Simulation summary

1. wolframite-type NiMoO4 (P2/c, #13): DFT (r2SCAN) maximum on-site magnetic moment 1.60 μ_B, saturation magnetization 0.00 T, energy gain of the FM state over the most stable alternative spin configuration -21 meV per magnetic atom; vs lab value: NiMoO4 (C2/m): ordered moment = 1.62 μB (for Ni, 1.5 K, neutron powder diffraction)
2. Rb2LiAlF6 (P-3m1, #164): DFT (r2SCAN) crystal density 3.63 g/cm3, cohesive energy per atom 4.64 eV per atom